| compound | space group | case | functional | cell volume per atom [A^3/atom] | measured |
|---|---|---|---|---|---|
| scheelite-type barium tungsten oxide | - | - | DFT-r2SCAN | 16.9 | - |
| CuInSeS | Cc | P1 order with 67% unlike pairs | DFT-r2SCAN | 22.8 | - |
| CV2 | P-3m1 | +1.2% [0001] uniaxial strain | DFT-HSE06 | 10.6 | unstrained CV2 (Pbcn): volume = 10.99 Å³/atom (diffraction) |
| Mo2S2SeTe5W2 | Cm | -1.5% biaxial strain parallel to (001) | rev-vdW-DF2 | 23.0 | - |
| B2 MnNi | - | - | PET-OMat-S (machine-learned potential) | 12.4 | volume = 13.23 Å³/atom (diffraction) |
| Hf2N7Ti3V2 | R3m | - | DFT-r2SCAN | 9.9 | - |
| F6MoNb | Fm-3m | - | DFT-r2SCAN | 17.4 | - |
| BiO4Sn | I-4m2 | - | DFT-r2SCAN | 15.5 | - |
| GeLaMn2Si | I4mm | magnetic moments reversed on every other (110) plane | DFT-PBEsol | 17.0 | - |
| AlMo5 | Cmmm | +0.75% biaxial strain in the (010) plane | DFT-PBEsol | 15.3 | - |
| Au3Cu4Rh | I4/mmm | - | DFT (LDA) | 13.3 | - |
| Ti4CdAu | Pmmn | - | MACE-MPA-0 (machine-learned potential) | 17.6 | - |